Computed values

PBEsol+SOC gives Co6 Fe1 Hf2 [C2/m, No. 12] ((010) in-plane biaxial strain of +3%) a net magnetic moment μ of 0.9 μB/atom.
HSE06+D3(BJ) predicts that C2H2N2S [Pnma] (at 8 GPa) has a calculated direct gap E$_g$,dir of 2.906 eV.
BLYP predicts that Hf1 Li1 Pd2 [Fm-3m, No. 225] (lattice fixed to that of MgHfPd$_2$) has a second-order elastic constant C$_{44}$ of 21.46 GPa, a Poisson's ratio (Voigt–Reuss–Hill average) of 0.389, a longitudinal sound speed in the polycrystalline material of 3.513 km s⁻¹, a polycrystalline transverse sound velocity of 1.498 km s⁻¹ and a Debye temperature derived from elastic moduli of 192.2 K.
PBEsol gives NiRuGe2 [P21/m] a cell volume per atom of 14 Å³ per atom.
HSEsol gives Co2 Fe3 Mn6 Ni1 [Cm, No. 8] ((001) in-plane biaxial strain of +1%) a density of electronic states g(E) within roughly 0.4 eV on either side of the Fermi level of 0.828 states/eV per atom.
Stillinger-Weber (force field) predicts that Hg4 Se7 Te1 Zn4 [P3m1, No. 156] has a Hill-averaged shear modulus G$_H$ of 21.35 GPa, an E$_{Hill}$ of 57.11 GPa, a second-order elastic constant C$_{11}$ of 96.40 GPa, a second-order elastic constant C$_{12}$ of 47.32 GPa, a second-order elastic constant C$_{13}$ of 39.60 GPa and a second-order elastic constant C$_{33}$ of 83.88 GPa.
HSE06+D3 predicts that C$_2$H$_4$S$_2$ [Pna2$_1$, No. 33] has a conduction-band effective mass of 2.39 m_0.
Experimentally, unstrained In3 Ni2 (P-3m1) has a volume of 17.65 Å³/atom (diffraction). r²SCAN gives In3 Ni2 [P-3m1, No. 164] (ε_[11-20] = -0.75%, uniaxial) a cell volume per atom of 18 Å³ per atom.
BEEF-vdW predicts that Ge1 La1 [Cmcm, No. 63] has a density of electronic states g(E) within roughly 0.2 eV on either side of the Fermi level of 0.711 states/eV per atom.
v2-sregTM predicts that SNF3 [Pnma] (at 4 GPa) has a calculated band gap E$_g$ of 4.9 eV.
HSE06 gives Pd1 Si1 Te1 [Pca2$_1$, No. 29] ((100) in-plane biaxial strain of +1%) (remark: doubtful: the average over energy may be far from the value at the Fermi level itself, and can even change the other way) a density of electronic states g(E) within roughly 0.4 eV on either side of the Fermi level of 0.135 states/eV per atom.
HSE06 predicts that Cu1 Li1 O4 Sr2 [P4/mmm, No. 123] has a calculated band gap E$_g$ of 1.8 eV.
rVV10 gives Hf1 Re1 Se3 Te1 [Pm, No. 6] a ΔE$_f$ of -0.5 eV/atom.
PBEsol gives Al2 In2 N5 Sc1 [I-4m2, No. 119] (lattice fixed to that of In$_2$GaAl$_2$N$_5$) a conduction-band effective mass of 0.23 m_0.
PET-OMat-S (machine-learned potential) predicts that Cu4 Pt3 Sn1 [C2/m, No. 12] has a lowest zone-center optical phonon frequency (negative if imaginary) of 61.89 cm-1.
r²SCAN gives RbAlP [C2/m] (+1.6% uniaxial strain along [010]) a conduction-band effective mass of 0.48 m_0.